DFT results

Sn1 Sr1 Zn1 (No. 194)
functional: r2SCAN+rVV10
calculated band gap E_g: 0.00 eV

Cs1 Cu1 F4 (No. 123)
functional: PBE
calculated band gap E_g: 0.15 eV

PdPt2S6 (P-31m)
functional: HSE06+D3
formation energy per atom: -0.35 eV per atom

Bi1 I1 Po1 (No. 156)
functional: HSE06
calculated band gap E_g: 1.14 eV

Cl2 Zr1 (No. 62)
functional: HSE06
calculated band gap E_g: 1.03 eV

Nb2AsTe2 (P-3m1)
functional: r2SCAN+D4
largest site-resolved magnetic moment: 0.10 μB
μ_0M_s: 0.04 T
modulus of the electron spin polarization P(E_F): 50 %
energetic preference for ferromagnetism over the lowest-lying alternative ordering: 3 meV per magnetic atom

Pd2CuGa (I4/mmm)
functional: r2SCAN
volume: 13.7 Å3/atom

Li5GaSe4 (I-42m)
functional: HSEsol
calculated band gap E_g: 3.14 eV
expt.: Li5GaSe4 (monoclinic Li5GaS4-type, P21/m): band gap 3.2 eV (powder, diffuse reflectance spectroscopy)

Ag1 Br3 Ca1 (No. 148)
functional: optB86b-vdW
formation energy per atom: -1.36 eV per atom

F7 K1 Sc2 (No. 65)
functional: PBE0
calculated E_g (direct): 9.11 eV
theoretical density: 3.08 g cm⁻³
energy above the convex hull of competing phases: 4 meV atom⁻¹

Br4 In2 Zn1 (No. 4)
functional: HSE06
calculated band gap E_g: 3.31 eV

Ta2VGe6 (C222)
functional: r2SCAN
theoretical density: 10.07 g cm⁻³
energy above the convex hull of competing phases: 66 meV atom⁻¹
atomisation energy per atom: 5.04 eV per atom
total density of states (TDOS) at E_F: 0.35 per eV per atom

Al6 Gd1 Sc1 (No. 225)
functional: r2SCAN
net magnetization: 0.00 μB per atom

PbZrF6 (Fm-3m)
functional: PBE
volume: 23.0 Å3/atom

As1 Ba1 Mn1 Sb1 (No. 63)
functional: r2SCAN
net magnetization: 0.00 μB per atom

B16 Hf6 Ti7 (No. 44)
functional: r2SCAN
net magnetization: 0.00 μB per atom

As1 K1 Mg1 (No. 129)
functional: DD-r2SCANH with spin-orbit coupling
calculated band gap E_g: 2.41 eV

La2YMn3P3O3 (P4/nmm)
functional: r2SCAN
theoretical density: 5.31 g cm⁻³
energy above the convex hull of competing phases: 6 meV atom⁻¹
atomisation energy per atom: 5.58 eV per atom

As2 Ba1 Rb2 (No. 194)
functional: HSE06
calculated band gap E_g: 0.27 eV

KBiGeS4 (P21/c)
functional: r2SCAN+rVV10
calculated band gap E_g: 2.11 eV

PdTlPb (Cmce)
functional: r2SCAN
formation energy per atom: -0.20 eV per atom

PtBr2 (Immm)
functional: r2SCAN+rVV10
volume: 26.9 Å3/atom

Ac1 O3 Tc1 (No. 167)
functional: r2SCAN
theoretical density: 9.34 g cm⁻³
energy above the convex hull of competing phases: 111 meV atom⁻¹
atomisation energy per atom: 6.21 eV per atom
total density of states (TDOS) at E_F: 0.32 per eV per atom

Cl7 Tc1 W1 (No. 12)
functional: r2SCAN+U+rVV10
formation energy per atom: -1.01 eV per atom

Au3 Tm1 (No. 51)
functional: PBE
formation energy per atom: -0.71 eV per atom

Ag3 Co1 F6 (No. 14)
functional: r2SCAN+U
calculated band gap E_g: 1.13 eV

Pt2 Se2 Ta11 W3 (No. 99)
functional: r2SCAN+rVV10
formation energy per atom: -0.35 eV per atom

N1 Ti3 (No. 182)
functional: PBE
formation energy per atom: -0.97 eV per atom

In2 Te3 (No. 58)
functional: r2SCAN+rVV10
theoretical density: 5.60 g cm⁻³
energy above the convex hull of competing phases: 42 meV atom⁻¹
atomisation energy per atom: 2.94 eV per atom
expt.: In2 Te3 (F-43m): cohesive energy 2.72 eV per atom (heats of formation); In2 Te3 (cubic, F-43m): density 5.75 g/cm³ (298 K)

Ni1 P1 Ti1 (No. 62)
functional: PBEsol+DMFT at 600 K with a fixed double counting
relative DMFT spectral weight of the magnetic ions at the poorer gap edge (taken as 0 for no gap or a gap set by a wide band): 0.0 %

Ba1 H3 Na1 (No. 140)
functional: G0W0 from r2SCAN
calculated direct–fundamental quasiparticle gap difference (G₀W₀, electron–hole interaction neglected): 0.00 eV

Mn2 O8 V3 (No. 12)
functional: a learned potential, on a structure that the potential relaxed and DFT didn't
volume after relaxation with a machine-learning interatomic potential instead of DFT: 10.68 Å3/atom
MLFF formation energy E_form of the MLFF-optimised structure without DFT re-optimisation: -2.394 eV per atom
energy relative to competing phases from a machine-learning potential, on a geometry optimized with the potential but not with DFT: 16 meV atom⁻¹